Computed values

Formula	Space group	System	Functional	V/N [A^3/atom]	measured
Ta2ZnSi	Pmmm	-	PET-OMat-S (machine-learned potential)	15.9	-
rutile tin dioxide	-	P = 4 GPa	PET-OMAD-S (machine-learned potential)	11.9	SnO2 (P42/mnm) at ambient pressure: volume = 11.92 Å³/atom (diffraction)
Li3Al5	P2/m, No. 10	-	PBEsol	16.1	-
CdSiO3	Pmn21	-	SevenNet-l3i5 (machine-learned potential)	16.7	CdSiO3 (P21/c): volume = 12.62 Å³/atom (293 K, diffraction)
TaBiV2O10	P4, No. 75	-	PBE	14.1	-
antiperovskite Y3TlC	-	-	PBEsol	23.0	-
hexagonal pentatitanium trisilicide	-	-	PBE	15.6	volume = 15.57 Å³/atom (diffraction)
AlGa3N2P2	P3m1, No. 156	-	PBEsol	15.5	-
ZrHf2O6	C222	-	PBE	24.9	-
Sr2TiSnO6	Fm-3m, No. 225	P = 6 GPa	MACE-MPA-0 (machine-learned potential)	12.5	-
TiMoS3Te	P3m1, No. 156	-	PBE+D3(BJ)	19.2	-
NbWS4	P-6m2, No. 187	+0.8% equibiaxial strain in (0001)	vdW-DF-C09	18.2	-